Calculated properties

tetragonal Mn6SnGe (manganese tin germanide) (space group P4/mmm, tetragonal), +1% uniaxial strain along [100] by SevenNet-l3i5 (machine-learned potential) (remark: not the ground state) → volume 13.6 A^3/atom
tetragonal LiNbO3 (lithium niobate) (space group P4/mbm, tetragonal) by PET-OMAD-S (machine-learned potential) → volume 11.2 A^3/atom; vs lab value: LiNbO3 (R3c): volume 10.62 Å³/atom (293 K, diffraction)
tetragonal MgZnO2 (magnesium zinc oxide) (space group P-4m2, tetragonal), at 5 GPa by DFT (LDA) → calculated bandgap energy 1.95 eV; vs lab value: Mg0.5Zn0.5O (alloy): band gap 4.5 eV (film)
monoclinic Sn3PtSe8 (tin platinum selenide) (space group C2/m, monoclinic), +1% biaxial strain in the (001) plane by rev-vdW-DF2 → a-axis lattice constant 11.89 Å, b-axis lattice constant 7.746 Å, lattice parameter c 6.618 Å, density ρ 6.447 g/cc, mean NN distance 2.622 Å, shortest Pt–neighbor distance in the first coordination shell 2.538 Å
hexagonal Ti-Zn compound TiZn2 (space group P6_3/mmc, hexagonal), on the lattice of TiMn2 by DFT-PBE → electronic density of states near the Fermi level (within about 0.4 eV) 0.642 states/eV per atom, electron spin polarization in an energy window around EF -17.21 %, maximum local spin moment 0.800 Bohr magnetons
tetragonal BaPbZr2O6 (barium lead zirconium oxide) (space group I4mm, tetragonal), +0.5% uniaxial strain along [100] by DFT-PBEsol → volume 14.6 A^3/atom
CsCl-type cobalt monosilicide (space group Pm-3m, cubic) by DFT-PBE → electronic density of states near the Fermi level (within about 0.2 eV) 0.840 states/eV per atom, Fermi-surface average of vF 2.579 10⁵ m/s, electron spin polarization in an energy window around EF -58.08 %, maximum local spin moment 0.593 Bohr magnetons, isotropically averaged Drude plasma energy 5.475 eV, direction-averaged ρλ 8.498 10⁻¹⁶ Ω m²
tetragonal Ag2 Ge1 Hg1 S4 (space group I-4, tetragonal) by DFT-PBEsol → volume 22.6 A^3/atom
orthorhombic Al1 B7 N8 (space group Pmm2, orthorhombic) by GFN1-xTB (tight binding) (remark: doubtful: it relaxed to a cell whose proportions differ from the given one's by over 8%) → volume 10.6 A^3/atom
hexagonal C2 Si1 Ta1 (space group P6_3mc, hexagonal), P3m1 order with 50% unlike pairs by DFT-r2SCAN (remark: doubtful: the average over energy may be far from the value at the Fermi level itself, and can even change the other way) → electronic density of states near the Fermi level (within about 0.4 eV) 0.329 states/eV per atom
orthorhombic Mg2Zn3O5 (magnesium zinc oxide) (space group Imm2, orthorhombic), +0.5% biaxial strain in the (001) plane by r²SCAN+D3(BJ) → calculated bandgap energy 1.95 eV; vs lab value: Zn0.6Mg0.4O (alloy, wurtzite, P63mc): optical gap 4.35 eV (film, 298 K, approximate, excitonic absorption edge, barrier layers, optical transmittance)
polar orthorhombic zirconia, +1% biaxial strain in the (100) plane by DFT-PBE → volume 11.8 A^3/atom; vs lab value: unstrained ZrO2 (Pca21): volume 11.28 Å³/atom (diffraction)
zinc blende magnesium sulfide by PBE+D3(BJ) → volume 22.2 A^3/atom; vs lab value: MgS (Fm-3m): volume 17.61 Å³/atom (diffraction)
hexagonal InGaTe2 (indium gallium telluride) (space group P6_3mc, hexagonal) by r²SCAN+rVV10 → formation energy from the elements -0.40 eV per atom
orthorhombic Ta-Nb-Al compound Ta2NbAl9 (space group Fmmm, orthorhombic) by DFT-r2SCAN → calculated bandgap energy 0.00 eV
beta-diniobium nitride (space group P-31m, trigonal) by PW91 (remark: doubtful) → electronic density of states near the Fermi level (within about 0.2 eV) 0.401 states/eV per atom
SiO2 (space group Pccn), +1% biaxial strain in the (100) plane by DFT-PBEsol → calculated bandgap energy 5.44 eV; vs lab value: unstrained SiO2 (quartz, P3121): band gap 9.0 eV (approximate)
orthorhombic Cd3 Se2 Te2 Zn1 (space group Cmm2, orthorhombic) by PBE0@PBE → calculated minimum vertical band gap 1.919 eV
cubic Cs2KNiF6 (cesium potassium nickel fluoride) (space group Fm-3m, cubic) by DFT-r2SCAN → maximum local spin moment 2.210 Bohr magnetons
trigonal Sn2HfS6 (tin hafnium sulfide) (space group P-3m1, trigonal) by HSE06@PBE → calculated minimum vertical band gap 2.596 eV
WMo3O12 (tungsten molybdenum oxide), 2D form, +2% biaxial strain in its plane by DFT-r2SCAN (remark: doubtful) → ionization potential 9.11 eV
monoclinic TiIrRu2Si4 (titanium iridium ruthenium silicide) (space group Pm, monoclinic) by DFT-PBEsol → density ρ 8.534 g/cc, mean NN distance 2.458 Å, a-axis lattice constant 5.316 Å, b-axis lattice constant 3.958 Å, lattice parameter c 5.322 Å, conventional unit-cell parameter β 105.5 deg
trigonal C3 Ge2 Si4 Ta1 (space group P3m1, trigonal), at 1 GPa by DFT-r2SCAN → electronic density of states near the Fermi level (within about 0.2 eV) 0.272 states/eV per atom
hexagonal As1 Br1 Ca1 Cd1 (space group P-6m2, hexagonal) by DFT-PBE → wavenumber of the lowest-lying optical phonon at the Brillouin zone centre (negative if imaginary) 32.61 cm⁻¹